First-principles data

* BaLaMn2O6 in R-3: PBE+U cell volume per atom 13.2 Å3/atom
* FeMoN2 in Cm: r²SCAN cell volume per atom 9.8 Å3/atom
* PrPtH5 in Pmc21: r²SCAN cell volume per atom 10.1 Å3/atom
* orthorhombic YPtGe in Pnma, orthorhombic: GGA-PBE cell volume per atom 19.7 Å3/atom
* NH4SnI5 in P-42m, no spin: r²SCAN cell volume per atom 37.9 Å3/atom
* tetragonal CuBS₂ in P4̄m2, tetragonal: r2SCANh cell volume per atom 14.1 Å3/atom
* trigonal Cs₂ThI₃Cl₃ in P3, trigonal: r²SCAN cell volume per atom 43.9 Å3/atom
* monoclinic PbPSe₃ in P2₁/c, monoclinic: r²SCAN cell volume per atom 26.8 Å3/atom
* orthorhombic La₂Ni₂Zn in Immm, orthorhombic: r²SCAN cell volume per atom 20.3 Å3/atom
* Ag2Se in R-3: r²SCAN cell volume per atom 28.5 Å3/atom [observed: Ag2Se (P212121): volume 19.80 Å³/atom (diffraction)]
* tetragonal CdPtCl₄ in P4̄2c, tetragonal: r²SCAN cell volume per atom 26.5 Å3/atom
* pyrochlore Lu2Hf2O7 in Fd-3m: HSE cell volume per atom 12.7 Å3/atom